Computed values

FeDySi (space group P4/nmm); DFT (PBEsol); mean atomic volume: 17.0 Å³/atom
PtZr (space group Pmma); r2SCAN+rVV10; mean atomic volume: 18.0 Å³/atom; vs measured: PtZr (Pm-3m): volume = 18.13 Å³/atom (diffraction)